Simulation summary

* HfTi2TaSi4 (Pmmm): PET-OMAD-S (machine-learned potential) cell volume per atom 15.3 Å³/atom
* KEuPt2As2 (P-3m1): PBEsol theoretical electronic band gap 0.00 eV
* Zr3GeO8 (Pmmm): r2SCAN cell volume per atom 12.1 Å³/atom [lab value: Zr3GeO8 (I-42m): volume 10.91 Å³/atom (diffraction)]
* antimony sulfochloride (SbSCl) (Pnma): SevenNet-0+D3(BJ) (machine-learned potential) cell volume per atom 24.0 Å³/atom
* ordered W0.75Mo0.25Te2 (P-6m2), ε = +2.4% along [11-20], all other strain components zero: rev-vdW-DF2 average nearest-neighbour interatomic distance 2.734 Å, min. W–1NN distance 2.735 Å, distance from tungsten to the furthest atom in its first coordination sphere 2.750 Å
* VTe2, sheet, +1.5% uniaxial strain in its plane, at right angles to a shortest lattice vector: LDA (remark: doubtful) mean density of states in a window of roughly ±0.2 eV centred on E_F 0.736 states/eV per atom, spin polarisation in the vicinity of the Fermi level -16.13 %
* KLaTi2O6 (P4/mmm), (001)-plane biaxial strain: +2%: vdW-DF-C09 theoretical minimum direct energy gap 1.977 eV
* ordered W0.25Mo0.75N (P-6m2): MACE-MPA-0 (machine-learned potential) C44 194.9 GPa, Poisson's ratio (Voigt–Reuss–Hill average) 0.289, polycrystalline P-wave velocity 8.026 km/s, shear sound speed (polycrystalline) 4.370 km/s, Debye temperature from elastic constants 675.0 K
* HfSiC2 (R3m), +1% uniaxial strain along [1-100]: PBE cell volume per atom 13.3 Å³/atom
* ordered Hf0.5Zr0.5SSe (P-3m1), (0001)-plane biaxial strain: -1%: PBE+D3(BJ) cell volume per atom 22.6 Å³/atom
* TaRu3 (Pm-3m), [110] axis strained uniaxially by +1.5%: vdW-DF-C09 (remark: doubtful: the k-mesh, or the interpolation on it, may be too coarse) E_strain 3.767 meV per atom, uniaxial stress σ (positive in tension) 5.439 GPa
* hcp Ni (P63/mmc), spins alternating (11-20) planes: PBEsol (remark: doubtful: the average over energy may be far from the value at the Fermi level itself, and can even change the other way) mean density of states in a window of roughly ±0.4 eV centred on E_F 2.226 states/eV per atom
* ZrNb3C2N2 (P3m1): r2SCAN theoretical electronic band gap 0.00 eV
* TiVSi (R3m), 6 GPa: LDA theoretical electronic band gap 0.00 eV
* NbW3Se8 (Pmm2), (010)-plane biaxial strain: -1%: PBE+D3(BJ) cell volume per atom 19.8 Å³/atom
* ordered CdS0.4Se0.4Te0.2 (I-4m2), 2 GPa: HSEsol theoretical minimum direct energy gap 1.381 eV